With DFT (r2SCAN), we obtain for MnZn (No. 221) an electronic density of states near the Fermi level (within about 0.2 eV) of 0.483 states/eV per atom, a mean Fermi speed of 6.245 10⁵ m/s, a spin polarization near the Fermi level of -42.32 % and a largest on-site spin moment of 3.867 Bohr magnetons. When Mn0.50Zn0.50 (alloy, β1, CsCl type, Pm-3m) is measured, the ordered moment is 3.4 μB (for Mn, canted, total Mn moment, neutron diffraction). With PBE+U, we obtain for GdPt3Si (No. 129) a net magnetization of 0.0 μB/atom. Calculations on LaMn5Co2O12 (No. 12) with PBE+U yield an E_f of -2.1 eV atom⁻¹. Calculations on ZrS2 (No. 194) with PBE+D3(BJ) yield a calculated band-gap energy of 0.0 eV. Measurements on ZrS2 (1T, P-3m1) find a band gap of 1.68 eV. With RPBE, we obtain for a free-standing 2D crystal of MgPbO2 (-1.5% biaxial strain in its plane) a calculated smallest direct gap of 3.225 eV. Calculations on AlGaMgO4 (No. 160) with DFT-PBE yield a lowest q = 0 optical phonon frequency ν_opt (minus sign if imaginary) of 127.6 cm-1, an average high-frequency dielectric constant of 3.530, an isotropically averaged refractive index n(λ → ∞) of 1.879 and a birefringence (ne − no) of 0.005. With DFT-PBE, we obtain for NaAuCl2 (No. 123) (remark: without LO-TO splitting) a maximum zone-center phonon frequency (no LO-TO splitting) of 213 cm-1. Calculations on fluorite-type LaH2 (Fm-3m) with DFT (LDA) yield an E_f of -0.8 eV atom⁻¹. In the lab, it shows a formation enthalpy of -48.3 kcal/mol (298 K). With DFT-PBE, we obtain for ZrVSi2 (Pmn21) an electronic density of states near the Fermi level (within about 0.2 eV) of 0.645 states/eV per atom. Calculations on CdZnHg2Te4 (No. 111) (+3% uniaxial strain along [001], other dimensions held) with DFT (LDA) yield a lowest q = 0 optical phonon frequency ν_opt (minus sign if imaginary) of 24.90 cm-1. Calculations on perovskite KNiF3 with PBE0 (remark: not the ground state) yield a largest on-site spin moment of 1.828 Bohr magnetons. When it is measured, the ordered moment is 1.9 μB (perovskite, for Ni, neutron diffraction). With GFN1-xTB (tight binding), we obtain for InAl4P3As2 (R3m) a mean atomic volume of 22 Å^3/atom. With DFT (r2SCAN), we obtain for a sheet of Hf2TaS2Se4 (+1.5% biaxial strain in its plane) a work function Φ of 5.1 eV. Calculations on orthorhombic InS (started as Pnnm) with DFT-PBEsol yield an E_f of -0.5 eV atom⁻¹. In the lab, InS (Pnnm) shows a formation enthalpy of -0.6939 eV/atom (298 K). With MACE-MPA-0 (machine-learned potential), we obtain for KZnLaH6 (No. 156) an elastic stiffness coefficient c44 of 37.27 GPa, a polycrystalline Poisson's ratio ν (Hill average) of 0.206, a longitudinal wave velocity of the polycrystalline aggregate of 4.759 km s⁻¹, a shear sound speed (polycrystalline) of 2.897 km s⁻¹ and a Debye temperature derived from elastic moduli of 425.6 K. With PET-OMAD-S (machine-learned potential), we obtain for Ir (at 15 GPa) a mean atomic volume of 14 Å^3/atom. When Ir (Fm-3m) at ambient pressure is measured, the volume is 14.15 Å³/atom (diffraction).